Computed values

According to PBE+SOC, CNZr2 in #166 ((0001) plane strained biaxially by +0.75%) has a theoretical VBM–CBM gap of 0.00 eV.
At the r²SCAN level, NiAs-type NbS in #194 shows an a of 3.295 angstrom, a lattice constant c of 6.626 angstrom, a density of 6.660 g/cm³ and a ⟨dNN⟩ of 2.523 angstrom. Measurements on NbS (P63/mmc) find a = 3.32, c = 6.46 Å (NiAs type, 298 K).
According to PBE+U, Cl11CoNaZr2 in #12 (remark: doubtful) has a directional harmonic mean hole mass ⟨1/mh*⟩⁻¹ of 1.903 m_e.
At the PBE level, Ti3Pd3GeSi2 in P-62m shows an electronic density of states near the Fermi level (within about 0.2 eV) of 0.543 states/eV per atom.
At the PET-MAD-S 1.6 (machine-learned potential) level, K2ZrWS6 in P4/mmm shows an elastic modulus C44 of 28.20 GPa.
According to PBE, Fe3Si in Pm-3n has a formation energy from the elements of -0.26 eV atom⁻¹. In experiments on Fe3Si (Fm-3m), the formation enthalpy is -93.8 kJ/mol, or -0.243 eV/atom (298 K).
At the PET-OMat-S (machine-learned potential) level, SnSiGe2 in P3m1 shows an average volume per atom of 25.8 Å³ per atom.
According to HSE06@PBE, Ba2LaO6Ta in #12 ((001) biaxial strain, ε∥ = +2%, ε⊥ = 0) has a theoretical VBM–CBM gap of 5.32 eV.
At the PBE level, O5SbTa in #107 (at 2.5 GPa) shows an a of 5.323 angstrom, a lattice constant c of 9.168 angstrom, a density of 4.893 g/cm³, a ⟨dNN⟩ of 1.904 angstrom, a minimum first-shell distance around Ta of 1.854 angstrom and a longest Ta bond length in the first coordination shell of 1.926 angstrom.
At the AM05 level, HfO6Zr2 in #164 (at 2.5 GPa) shows a directional harmonic mean hole mass ⟨1/mh*⟩⁻¹ of 0.707 m_e.
According to WC, a 2D slab of Cl2Mn (keeping the MgCl2 lattice) has an IP of 6.16 eV.
At the HSE06@PBE level, BaHf2O6Pb in #25 shows a theoretical smallest direct gap of 4.997 eV.
According to LDA, a sheet of WS2 (+3% biaxial strain in its plane) has an energy difference ΔE with respect to the unstrained lattice of 28.02 meV atom⁻¹ and an avg. in-plane σ2D (tension > 0) of 5.168 N/m.
According to LDA, cubic CTa has a bulk modulus K of 366 GPa. In experiments on it, the bulk modulus is 330 GPa (298 K, isothermal).
According to MACE-MPA-0 (machine-learned potential), ZnCr2O4 in Fd-3m (-2.4% biaxial strain in the (001) plane) (remark: not the ground state; without LO-TO splitting) has a highest optical phonon frequency at Γ of 633 1/cm. In the lab, unstrained ZnCr2O4 (cubic spinel, Fd-3m) shows a highest zone-centre phonon of 688 cm⁻¹ (single crystal, 300 K, Raman scattering).
According to LDA, AuO2 in #69 (initial structure: Fmmm, form 1) (remark: doubtful: it includes the strain energy of another functional's geometry) has a formation energy from the elements of 0.24 eV atom⁻¹.
At the PET-OMat-S (machine-learned potential) level, FeSn8Zn in #21 shows a lowest zone-centre optic mode frequency (negative when imaginary) of 37.42 1/cm.
At the PBEsol level, Na3VO4 in I-42m (+2.4% biaxial strain in the (001) plane) shows a strain along the (001) plane normal of -3.313 %.
According to PET-OMat-S (machine-learned potential), Ba2FeNbO6 in #123 (remark: not the ground state) has a GH of 87.40 GPa, a polycrystalline Young's modulus (Hill) of 216.7 GPa, an elastic modulus C11 of 273.3 GPa, an elastic modulus C12 of 88.93 GPa, an elastic modulus C13 of 86.32 GPa and an elastic modulus C33 of 195.3 GPa.
According to HSE06, wurtzite AlN in P63mc has a theoretical smallest direct gap of 5.751 eV. When AlN (P63mc) is measured, the band gap is 6.2 eV (adamantine, 300 K).
According to rSCAN, CNbSiTi in #160 has a theoretical VBM–CBM gap of 0.00 eV.
At the LDA level, Br2Pd in #166 (remark: doubtful: the cell is unstable against strain in DFT) shows a bulk modulus K of 50 GPa.
At the PET-OMat-S (machine-learned potential) level, HfPtS2Se2 in #10 (remark: doubtful: it includes the strain energy of another functional's geometry) shows a formation energy from the elements of -0.85 eV atom⁻¹.
At the PBE level, F6GeKNa in #216 (remark: doubtful) shows a lowest zone-centre optic mode frequency (negative when imaginary) of 16.12 1/cm.
At the r²SCAN level, In9La2Mg in #164 ((0001) plane strained biaxially by +3%) shows an electronic density of states near the Fermi level (within about 0.4 eV) of 0.526 states/eV per atom and an average in-plane stress (tensile positive) of 2.590 GPa.
At the PBEsol level, Co2Li3NiO6 in #12 ((001) plane strained biaxially by -0.8%) shows an a of 12.38 angstrom, a b-axis length of 2.786 angstrom, a lattice constant c of 5.676 angstrom, a density of 5.099 g/cm³, a ⟨dNN⟩ of 1.927 angstrom and a minimum first-shell distance around Li of 1.991 angstrom.
According to PET-OMAD-S (machine-learned potential), ordered AlP0.5As0.5 in #198 (remark: without LO-TO splitting) has a highest optical phonon frequency at Γ of 412 1/cm.
At the PET-OMat-S (machine-learned potential) level, Ga2GeMgN4 in #82 ((001) plane strained biaxially by +0.75%) shows an average volume per atom of 12.0 Å³ per atom.
According to MS2, Co2Fe2Ni3Pd in #25 ([100]–[010] shear strain: +4.5%) has a magnetization M of 1.44 μB per atom.
According to HSE06@PBE, Sn2HfZrO6 in Fm-3m has a theoretical VBM–CBM gap of 2.74 eV.
According to MACE-MPA-0 (machine-learned potential), a 2D slab of HfSe8Sn2Zr (uniaxial ΔL/L0 = -2.4% along the in-plane direction orthogonal to a shortest lattice vector) (remark: without LO-TO splitting) has a highest optical phonon frequency at Γ of 209 1/cm.
At the SCAN level, galena (PbS) in Fm-3m (at 4 GPa) shows an average volume per atom of 24.8 Å³ per atom. Experiment gives PbS (Fm-3m) at ambient pressure a volume of 25.98 Å³/atom (200 K, diffraction).